First-principles data

According to HSE, MoNaCsCl<sub>6</sub> in P312, #149 (+2.4% biaxial strain in the (0001) plane) has a magnetic moment of 0.22 μ_B/atom.
At the r2SCAN+rVV10 level, PbCaBa<sub>2</sub>Te<sub>4</sub> in P2/m, #10 shows a calculated direct band gap of 2.132 eV.
According to r²SCAN, Li2InI3 in P-4m2 (at 4 GPa) (remark: without LO-TO splitting) has a highest optical phonon frequency at Γ of 427 cm^-1.
According to optB88-vdW, scandium monotelluride in P-6m2, #187 has a V/N of 25.9 Å³ per atom. As measured, ScTe (P63/mmc) has a volume of 24.71 Å³/atom (293 K, diffraction).
At the r2SCAN+D3(BJ) level, La3In2Ga in P-3m1 (+0.75% uniaxial strain along [11-20]) shows a V/N of 29.2 Å³ per atom.
At the r2SCAN+D3(BJ) level, scheelite-type scandium vanadate in I4<sub>1</sub>/a, #88 (remark: without LO-TO splitting) shows a highest optical phonon frequency at Γ of 844 cm^-1. Experiment gives it a highest zone-centre phonon of 826.1 cm⁻¹ (powder, Raman).
According to MACE-MPA-0+D3(BJ) (machine-learned potential), Sb<sub>3</sub>AsO<sub>2</sub>S<sub>4</sub> in Cm, #8 has a V/N of 20.4 Å³ per atom.
According to rVV10, Ca<sub>2</sub>Sr<sub>2</sub>IBr<sub>7</sub> in Cm, #8 has a V/N of 35.7 Å³ per atom.
At the HSE06+D3 level, SiSSe in Ima2, #46 shows a V/N of 28.3 Å³ per atom.
At the rev-vdW-DF2 level, 1T-HfSe2 in P-3m1 (-0.5% uniaxial strain along [0001]) (remark: without LO-TO splitting) shows a highest optical phonon frequency at Γ of 215 cm^-1.
At the r²SCAN level, Mg<sub>2</sub>Cd<sub>3</sub>S<sub>3</sub>Se<sub>2</sub> in R3m, #160 shows an effective mass of electrons of 0.19 m0.
At the PET-OMat-S (machine-learned potential) level, PtVGe in P2<sub>1</sub>/m, #11 (+4.5% biaxial strain in the (100) plane, other dimensions held) shows a strain energy of 62.40 meV atom⁻¹ and a mean in-plane stress (negative in compression) of 13.16 GPa.
According to GGA-PBEsol, Zr2TaN3 in Immm has a Debye temperature (elastic) of 595.1 K.
According to bond-order (force field), ZnTe in P6422 (+2.4% biaxial strain in the (11-20) plane) (remark: doubtful: it relaxed to a cell whose proportions differ from the given one's by over 8%) has a strain energy of 8.850 meV atom⁻¹ and a mean in-plane stress (negative in compression) of 2.354 GPa.
At the MS-B86bl level, GaYGe<sub>2</sub> in P4/mmm, #123 shows a density of states N(E) averaged over approximately E<sub>F</sub> ± 0.2 eV of 0.350 states/eV per atom.
According to r2SCAN+SOC, Sr2MgSb2 in Cmc21 (-2.4% uniaxial strain along [001]) has a V/N of 33.9 Å³ per atom.